First-principles data

| Crystal | Space group | System | Theory | Remark | Result | observed |
|---|---|---|---|---|---|---|
| CdZn₃S₂Se₂ | R3m, rhombohedral | +2.4% biaxial strain in the (11-20) plane | MACE-MPA-0 (machine-learned potential) | - | E(ε) − E(0) 8.761 meV atom⁻¹; average in-plane stress (tensile positive) 2.446 GPa | - |
| B1 RbCl | - | +3% biaxial strain in the (001) plane | PBEsol | - | lowest optical phonon frequency at Γ (imaginary shown as negative) 86.44 cm⁻¹; relative permittivity εr (electronic contribution, averaged over directions) 2.334 | unstrained RbCl (Fm-3m): electronic permittivity 2.2 |
| TiO2 | Fd-3m | -2.4% uniaxial strain along [001], other dimensions held | GFN1-xTB (tight binding) | - | E(ε) − E(0) 3.223 meV atom⁻¹; σ_uniaxial (tensile > 0) -2.054 GPa | - |
| AlB₃P₄ | C2/m, monoclinic | - | PET-OMat-S (machine-learned potential) | doubtful: it includes the strain energy of another functional's geometry | enthalpy of formation 0.02 eV atom⁻¹ | - |